Computed values

HfTi5C3N3 in Cm, +1.2% isotropic strain within the (100) plane by PET-MAD-S 1.6 (machine-learned potential) => volume 10 Å³ per atom
thallous iodide in Fm-3m, +0.5% isotropic strain within the (001) plane by WC => volume 41 Å³ per atom [expt.: unstrained TlI (Pm-3m): volume = 36.99 Å³/atom (diffraction)]
VReS3Se in P3m1 by PBE+D3(BJ) => formation energy -0.6 eV per atom
ordered CdS0.5Se0.5 in P3m1, uniaxial strain ε = +3% along [0001] by PBE => energy relative to the unstrained cell 4.397 meV/atom, uniaxial stress, positive in tension 1.858 GPa
Bi2Sb2S3Te3 in R3m, +3% isotropic strain within the (001) plane by SevenNet-0+D3(BJ) (machine-learned potential) => volume 29 Å³ per atom
hP12-tungsten diboride in P6_3/mmc, 8 GPa by TPSS => density of states within about 0.4 eV of the Fermi level 0.266 states/eV per atom
BaMgFeH6 in F-43m by PBE => volume 11 Å³ per atom
magnesium metasilicate in C2/m, -3% isotropic strain within the (100) plane by MACE-MPA-0 (machine-learned potential) => volume 10 Å³ per atom [expt.: unstrained MgSiO3 (Pbca): volume = 10.41 Å³/atom (diffraction)]
ordered In0.75Al0.25N in C2/m, uniaxial strain ε = +2% along [001] by GFN1-xTB (tight binding) => energy relative to the unstrained cell 4.221 meV/atom, uniaxial stress, positive in tension 4.424 GPa
iron thiogallate, two-dimensional structure, biaxially strained in plane by +1.5% by PBE+rVV10L => work function 4.4 eV
gallium antimonide in Immm by r²SCAN (remark: doubtful: it includes the strain energy of another functional's geometry) => energy relative to the wurtzite structure 303.5 meV/atom
PbSrHf2O6 in P4mm by PBEsol (remark: doubtful) => hole mass (harmonic mean over directions) 1.903 m_e
ordered Sn0.5Ge0.5Se2 in P2/m, uniaxial strain ε = +2% along [001] by PBE+D3(BJ) (remark: doubtful) => density of states within about 0.2 eV of the Fermi level 0.154 states/eV per atom
Eu3Pd4Ag2Sb5 in Pmmn by PBE+U => largest spin moment on one atom 6.740 μB
BaTaO3 in P6_3/mmc by PBEsol => density 8.448 g/cm³, mean distance to the nearest neighbour 2.225 Å, lattice constant a 5.942 Å, lattice constant c 9.420 Å, mean distance from the Ta site to its 6 nearest neighbours 2.053 Å
RuCo3 in R-3m, -3% isotropic strain within the (0001) plane by SevenNet-l3i5 (machine-learned potential) => volume 11 Å³ per atom
TiTaW2Mo4 in R-3m, +1% isotropic strain within the (0001) plane by PBEsol => strain normal to the (0001) plane -1.000 %
Gd2RhAs3 in Pnma by PBE+U => volume 23 Å³ per atom
SiGe in P2/c, +4.5% biaxial strain in the (001) plane by PBE => lattice constant a 2.897 Å, lattice constant b 7.440 Å, lattice constant c 3.723 Å, density 4.521 g/cm³, mean distance to the nearest neighbour 2.550 Å, shortest distance from Si to its first shell of neighbours 2.468 Å
GeSc2Se2Te2 in Imm2, uniaxial strain ε = -2% along [001] by PBE => volume 26 Å³ per atom
Ti2Ag in I4/mmm, uniaxial strain ε = -1.5% along [110] by LDA => mean transverse strain 0.614 %
Ag5BiS4 in Cmc2_1 by WC => calculated smallest direct gap 0.521 eV
ilmenite-type zinc metagermanate in R-3 by PET-MAD-S 1.6 (machine-learned potential) (remark: without LO-TO splitting) => highest zone-center phonon frequency 705 cm⁻¹
Sn4S3SeTe4 in P3m1, +5.4% shear, axes [11-20] and [1-100] by PBE+D3(BJ) => energy relative to the unstrained cell 3.393 meV/atom, shear stress 0.671 GPa
Ba3B2As4 in P2_12_12_1, +2% isotropic strain within the (010) plane by HSE06@PBE => calculated smallest direct gap 2.083 eV
Cd2ZnS2Se in Imm2, -3.6% uniaxial strain along [010] by Stillinger-Weber (force field) => energy relative to the unstrained cell 8.878 meV/atom, uniaxial stress, positive in tension -3.216 GPa
HfTa3Si4 in Pmm2 by PBEsol => volume 16 Å³ per atom
Cu2CdO4 in R3m by LDA (remark: doubtful) => formation energy -0.8 eV per atom
Sc2SeTe2, sheet, +3% uniaxial strain in its plane, at right angles to a shortest lattice vector, other dimensions held by optB88-vdW (remark: doubtful) => ionization potential 5.2 eV
ordered W0.5Mo0.5N in P-3m1 by PET-OMat-S (machine-learned potential) => bulk modulus 351 GPa
CdI2, sheet, +2% biaxial strain in its plane by HSE06@PBE => calculated smallest direct gap 3.570 eV
Te2SeO9 in P-3m1, at 8 GPa by PBE => volume 13 Å³ per atom